| crystal | symmetry | system | method | remark | theoretical band-gap energy [eV] | measured |
|---|---|---|---|---|---|---|
| SnTiO4 | Cmmm | - | HSEsol | - | 3.20 | - |
| RbBe2BO3F2 | R32 | -3.6% biaxial strain in the (0001) plane | PBE0@PBE | - | 8.38 | unstrained RbBe2BO3F2 (R32): optical gap = 8.18 eV (UV absorption edge) |
| AlIn3NAs3 | P3m1 | - | HSE03 | - | 0.00 | - |
| ordered Ga0.5Al0.5N | F-43m | - | HSE06@PBE | - | 3.84 | - |
| YLaO3 | P3m1 | (11-20) in-plane biaxial strain of -2.4% | B3LYP | - | 5.88 | - |
| SrAl2HfO6 | I-42m | - | HSE06@PBE | - | 5.06 | - |
| ordered Zr0.75Ti0.25Se2 | Amm2 | - | HSE06+D3(BJ)-ATM | - | 1.29 | - |
| MoSeTe | - | 2D form | DFT-HSE06 | - | 1.70 | - |
| ordered In0.25Al0.75P | P3m1 | (11-20) in-plane biaxial strain of +2% | DFT-PBE | - | 1.29 | - |
| SnCsCl2Br perovskite | P4/mmm | under biaxial strain of +3% in the (001) plane, other dimensions fixed | HSE06@PBE | - | 1.52 | unstrained SnCsCl2Br (alloy, Pm-3m): band gap = 2.42 eV (diffuse reflectance) |
| SnZnCu2S4 | I-42m | - | DFT-HSE06 | - | 1.20 | - |
| tetragonal LaOCl | P4/nmm | under biaxial strain of +3% in the (001) plane, other dimensions fixed | HSE06@PBE | - | 6.80 | - |
| cubic PbHfO3 | Pm-3m | - | HSE06@PBE | - | 3.52 | PbHfO3 (perovskite, Pbam): band gap = 3.4 eV (optical measurement) |
| Ru2B3C | Pmn21 | - | PW91 | - | 0.00 | - |
| SnCs2I6 | Fm-3m | - | HSE06+D3(BJ) | - | 0.74 | - |
| ordered RbBr0.5I0.5 | P4/mmm | - | HSE06@PBE | - | 4.14 | - |
| HfF2I2 | Cmmm | - | HSE06@PBE | - | 2.73 | - |
| Cs3KAg2Sb2 | Pm | - | revPBE | - | 1.18 | - |
| SnSe | - | 2D form, under an in-plane biaxial strain of +1% | DFT-PBEsol | doubtful: the k-points may have missed a band edge, or a crossing of bands | 0.81 | - |
| NbTaLi2O6 | C2 | - | WC | - | 3.78 | - |
| Mg4ZnCdO6 | Pm | +0.5% biaxial strain in the (001) plane | mBJ | - | 4.29 | - |
| CuAgLa2As4 | P-4m2 | at the lattice parameters of La2AgCuSb4 | DFT-PBEsol | - | 0.00 | - |
| Sc2O3 | R-3 | - | HSEsol | - | 5.90 | Sc2O3 (Ia-3): band gap = 5.7 eV |
| Hf2PbSrO6 | Amm2 | at the lattice parameters of CaPbHf2O6 | DFT-PBEsol | - | 3.40 | - |
| WMoSTe3 | P3m1 | -1% biaxial strain in the (0001) plane | PBEsol0 | - | 1.45 | - |
| Pb8S3Se3Te2 | Pm | - | DFT-PBEsol | - | 0.34 | - |
| Zn3Cd3S5Se | P3m1 | under uniaxial strain of +1% in the [11-20] direction | HSE06@PBE | - | 2.19 | - |
| Ba2SrHf3O9 | P4/mmm | - | LDA+U | - | 3.45 | - |
| ZnCaCl4 | P2/m | - | GW (G0W0 from PBE) | - | 6.09 | - |
| Ge7S2Se5 | C2/m | - | PBE0@PBE | doubtful: the step to a band edge, which was taken from another method's bands, may not hold here | 0.00 | - |
| CdPbSeTe | R3m | at the lattice parameters of PbZnSeTe | HSE06@PBE | - | 0.69 | - |
| InTl2I3 | Cmmm | - | HSE06@PBE | - | 1.38 | - |